DFT results

At the vdW-DF3-opt1 level, dolomite CaMgC2O6 (R-3) (+0.5% uniaxial strain along [0001]) shows a V/N of 10.6 Å3/atom. Experimentally, unstrained CaMgC2O6 (R-3) has a volume of 10.72 Å³/atom (diffraction).
According to r²SCAN, half-Heusler ScPtSb (F-43m) has a V/N of 21.4 Å3/atom.
At the r²SCAN level, diamond (C) (-1.2% uniaxial strain along [111]) shows a V/N of 5.6 Å3/atom. In the lab, unstrained C (Fd-3m) shows a volume of 5.67 Å³/atom (313 K, diffraction).
According to HSE06, Ag₃FO₄S (P-43m, no. 215) (-1% uniaxial strain along [110]) has a V/N of 14.4 Å3/atom.
According to EAM (force field), NiPd₂Ta (P4/mmm, no. 123) (remark: doubtful: it relaxed to a cell whose proportions differ from the given one's by over 8%) has a V/N of 14.7 Å3/atom.
According to LDA, Al₄SrZn₃ (P4/mmm, no. 123) has a V/N of 18.3 Å3/atom.
According to SevenNet-0+D3(BJ) (machine-learned potential), CuO₅Se₂ (C2/c, no. 15) (remark: not the ground state) has a V/N of 13.5 Å3/atom. In experiments on CuO5Se2 (C2/c), the volume is 13.97 Å³/atom (292 K, diffraction).
At the r²SCAN level, Bi₂CaO₆Sr (R3, no. 146) (-1.5% biaxial strain in the (10-10) plane) shows a V/N of 15.0 Å3/atom.
According to GGA-PBEsol, As₂MgPb₂ (C2/m, no. 12) has a V/N of 25.8 Å3/atom.
According to HSE03, NiPdV₄ (P2/m, no. 10) has a V/N of 12.8 Å3/atom.
According to r2SCAN+rVV10, Au₂Ca₅O₈ (I4/mmm, no. 139) has a V/N of 12.9 Å3/atom.
At the HSE06 level, Al₂Pt₄ScTi (P4/mmm, no. 123) shows a V/N of 15.6 Å3/atom.
According to GGA-PBEsol, Co₂FeMnNi₆ (Pm, no. 6) has a V/N of 10.5 Å3/atom.
At the HISS level, Ba₂CaMoO₆ (C2/m, no. 12) shows a V/N of 14.5 Å3/atom. In experiments on Ba2CaMoO6 (Fm-3m), the volume is 14.71 Å³/atom (diffraction).
At the GAM level, IrNbTa₂ (Ama2, no. 40) shows a V/N of 17.1 Å3/atom.
At the SevenNet-l3i5 (machine-learned potential) level, AgAlIrZr (F-43m, no. 216) shows a V/N of 16.8 Å3/atom.
According to WC, Cd₃S₄Zn (P-43m, no. 215) (at 1.5 GPa) has a V/N of 22.6 Å3/atom.
At the SevenNet-0 (machine-learned potential) level, Ca4RuN4 (P-1) shows a V/N of 15.9 Å3/atom.
According to rVV10, TiSnTe6 (Pm) has a V/N of 31.2 Å3/atom.
According to HSE06, RbCdYBrCl5 (P1) has a V/N of 34.4 Å3/atom.
According to SCAN, CZr₂ (P4₂/mnm, no. 136) has a V/N of 17.1 Å3/atom.
According to r²SCAN, Al4InP3Se3 (Pmm2) has a V/N of 23.7 Å3/atom.
According to r²SCAN, As₆Mg₄TaV (Cm, no. 8) has a V/N of 25.7 Å3/atom.
At the GGA-PBEsol level, TiMo6 (R-3m) shows a V/N of 15.3 Å3/atom.
At the optPBE-vdW level, CsRb3Br8 (Cm) shows a V/N of 43.0 Å3/atom.
According to HSEsol, MgS₂Zn (Cm, no. 8) has a V/N of 20.8 Å3/atom.
According to SCAN, rock-salt OSr (Fm-3m, no. 225) has a V/N of 17.2 Å3/atom. As measured, it has a volume of 17.19 Å³/atom (298 K, diffraction).
According to LDA, Au₂GaY₃ (P4/mmm, no. 123) (-0.75% uniaxial strain along [100]) has a V/N of 21.6 Å3/atom.
At the PET-OMat-S (machine-learned potential) level, AlCo₂Ni (P4/mmm, no. 123) shows a V/N of 11.4 Å3/atom.
At the GGA-PBEsol level, Cu₃Hf₃Mo₂Ti₃W (Imm2, no. 44) shows a V/N of 15.8 Å3/atom.
At the HSE06 level, La₃S₃Se₂TeTl₃ (Cm, no. 8) shows a V/N of 32.1 Å3/atom.
According to r²SCAN, FK₂NbO₃ (I4mm, no. 107) has a V/N of 15.3 Å3/atom.